First-principles data

PBE+U run on tetragonal CaFeF4 (I4/mcm) finished: lattice constant a = 5.485 angstrom, c-axis length = 10.73 angstrom
LDA run on monoclinic Ni4SiGe3 (Pm) finished: lattice constant a = 5.235 angstrom, cell length b = 3.378 angstrom, c-axis length = 5.651 angstrom, density ρ = 7.988 g/cm³, average nearest-neighbor distance = 2.289 angstrom, conventional unit cell angle β = 90.03 deg
PBE run on monoclinic Mo6C5 (C2/m), +0.8% biaxial strain in the (001) plane finished: lattice constant a = 5.407 angstrom, cell length b = 9.423 angstrom, c-axis length = 5.297 angstrom, density ρ = 8.324 g/cm³, average nearest-neighbor distance = 2.073 angstrom, minimum distance from C to its nearest neighbors = 1.986 angstrom
PBEsol run on hexagonal Mg2AsTe2 (P6_3/mmc), at 6 GPa finished: lattice constant a = 3.799 angstrom, c-axis length = 17.80 angstrom, density ρ = 5.653 g/cm³, average nearest-neighbor distance = 2.739 angstrom, minimum distance from As to its nearest neighbors = 2.647 angstrom, maximum distance from As to its first-shell neighbors = 2.647 angstrom
PBEsol run on hexagonal Na3LiS4 (P-6m2), -1% uniaxial strain along [0001] finished: lattice constant a = 4.322 angstrom, c-axis length = 10.07 angstrom, density ρ = 2.081 g/cm³, average nearest-neighbor distance = 2.471 angstrom, minimum distance from Li to its nearest neighbors = 2.714 angstrom, maximum distance from Li to its first-shell neighbors = 2.714 angstrom
PBE run on trigonal NaFe2O3 (P-3m1), -0.75% uniaxial strain along [1-100] (remark: not the ground state) finished: lattice constant a = 3.054 angstrom, c-axis length = 7.902 angstrom, density ρ = 4.729 g/cm³, average nearest-neighbor distance = 2.127 angstrom, minimum distance from Na to its nearest neighbors = 2.394 angstrom, maximum distance from Na to its first-shell neighbors = 2.401 angstrom; vs measured: unstrained NaFe2O3 (P-3m1): a = 3.047, c = 7.778 Å (diffraction)
PBEsol run on rhombohedral FePtNi2 (R-3m), -1% uniaxial strain along [0001] finished: lattice constant a = 2.614 angstrom, c-axis length = 24.39 angstrom, density ρ = 12.71 g/cm³, average nearest-neighbor distance = 2.475 angstrom, minimum distance from Ni to its nearest neighbors = 2.429 angstrom, maximum distance from Ni to its first-shell neighbors = 2.636 angstrom
PBE run on BeSO4 (F-43m) finished: lattice constant a = 7.134 angstrom, density ρ = 1.922 g/cm³, average nearest-neighbor distance = 1.496 angstrom; vs measured: BeSO4 (tetragonal, I-4): density 2.443 g/cm³
PBE+U run on monoclinic TlNb2VO8 (C2/c) finished: lattice constant a = 9.725 angstrom, cell length b = 11.68 angstrom, c-axis length = 5.200 angstrom, conventional unit cell angle β = 90.60 deg
PBEsol run on monoclinic FeNi3B4 (Pm) finished: lattice constant a = 3.905 angstrom, cell length b = 2.964 angstrom, c-axis length = 5.662 angstrom, density ρ = 7.337 g/cm³, average nearest-neighbor distance = 1.935 angstrom, conventional unit cell angle β = 108.1 deg
PBEsol run on Ba2ScTaO6 (Pmm2) finished: lattice constant a = 4.084 angstrom, cell length b = 8.274 angstrom, c-axis length = 4.091 angstrom, density ρ = 7.167 g/cm³, average nearest-neighbor distance = 2.156 angstrom
PBE run on cadmium(II) fluoride, 2D sheet finished: lattice constant a = 3.542 angstrom, average nearest-neighbor distance = 2.277 angstrom, vertical distance between the top and bottom atoms = 2.002 angstrom, minimum distance from F to its nearest neighbors = 2.277 angstrom, maximum distance from F to its first-shell neighbors = 2.277 angstrom
PBE run on trigonal CdZn3S4 (P3m1), +0.8% uniaxial strain along [0001] finished: lattice constant a = 3.911 angstrom, c-axis length = 13.07 angstrom, density ρ = 4.189 g/cm³, average nearest-neighbor distance = 2.385 angstrom, minimum distance from Cd to its nearest neighbors = 2.506 angstrom, maximum distance from Cd to its first-shell neighbors = 2.560 angstrom
PBE run on monoclinic Sn2GeSi3N8 (Pm) finished: lattice constant a = 8.100 angstrom, cell length b = 3.110 angstrom, c-axis length = 8.175 angstrom, density ρ = 4.655 g/cm³, average nearest-neighbor distance = 1.800 angstrom, conventional unit cell angle β = 118.7 deg
PBEsol run on rhombohedral LiMg2Mn3O8 (R3m), -1.2% biaxial strain in the (0001) plane finished: lattice constant a = 5.659 angstrom, c-axis length = 14.63 angstrom, density ρ = 4.277 g/cm³, average nearest-neighbor distance = 1.912 angstrom, minimum distance from Mn to its nearest neighbors = 1.885 angstrom, maximum distance from Mn to its first-shell neighbors = 1.952 angstrom
PBE+U run on trigonal BaGe2V2O8 (P-3m1) finished: lattice constant a = 5.757 angstrom, c-axis length = 8.336 angstrom
PBE run on rhombohedral Ni3Cu3Sn2 (R-3m) finished: lattice constant a = 4.250 angstrom, c-axis length = 21.10 angstrom, density ρ = 9.117 g/cm³, average nearest-neighbor distance = 2.590 angstrom, minimum distance from Sn to its nearest neighbors = 2.584 angstrom, maximum distance from Sn to its first-shell neighbors = 3.054 angstrom
PBEsol run on SiO2 (I41/amd) finished: lattice constant a = 3.503 angstrom, c-axis length = 8.448 angstrom, density ρ = 3.850 g/cm³, average nearest-neighbor distance = 1.763 angstrom; vs measured: SiO2 (amorphous, fused quartz): density 2200 kg/m³ (298 K)
PBE run on V2SeS (P-6m2) (remark: not the ground state) finished: lattice constant a = 3.567 angstrom, c-axis length = 5.857 angstrom, density ρ = 5.479 g/cm³, average nearest-neighbor distance = 2.489 angstrom
PBEsol run on wurtzite gallium(III) arsenide, +2.4% uniaxial strain along [0001] finished: lattice constant a = 3.975 angstrom, c-axis length = 6.732 angstrom, density ρ = 5.213 g/cm³, average nearest-neighbor distance = 2.454 angstrom, minimum distance from As to its nearest neighbors = 2.454 angstrom, maximum distance from As to its first-shell neighbors = 2.497 angstrom; vs measured: unstrained GaAs (P63mc): a = 3.989, c = 6.564 Å (powder); unstrained GaAs (zincblende, F-43m): density 5.317 g/cm³
r²SCAN+D3(BJ) run on trigonal NbMoS3Se (P3m1), at 1.5 GPa finished: lattice constant a = 3.264 angstrom, c-axis length = 12.18 angstrom, density ρ = 5.379 g/cm³, average nearest-neighbor distance = 2.451 angstrom, minimum distance from Se to its nearest neighbors = 2.569 angstrom, maximum distance from Se to its first-shell neighbors = 2.569 angstrom
PBE+D3(BJ) run on trigonal SnMoS3Se (P3m1), at 6 GPa finished: lattice constant a = 3.337 angstrom, c-axis length = 11.32 angstrom, density ρ = 5.929 g/cm³, average nearest-neighbor distance = 2.495 angstrom
PBE+D3(BJ) run on portlandite CaH2O2, +4.5% biaxial strain in the (0001) plane finished: lattice constant a = 3.749 angstrom, c-axis length = 4.640 angstrom, density ρ = 2.178 g/cm³, average nearest-neighbor distance = 1.264 angstrom, out-of-plane strain ε_⊥ for the (0001) orientation = -2.451 %; vs measured: unstrained CaH2O2 (portlandite (CdI2 type), P-3m1): a = 3.593, c = 4.909 Å (299 K, X-ray diffraction); unstrained CaH2O2 (portlandite, P-3m1): density 2.242 g/cm³
PBEsol run on HfZrS4, 2D sheet, +2.4% uniaxial strain along a shortest lattice vector finished: lattice constant a = 3.700 angstrom, cell length b = 6.225 angstrom, average nearest-neighbor distance = 2.532 angstrom, vertical distance between the top and bottom atoms = 2.866 angstrom, minimum distance from Hf to its nearest neighbors = 2.519 angstrom, maximum distance from Hf to its first-shell neighbors = 2.544 angstrom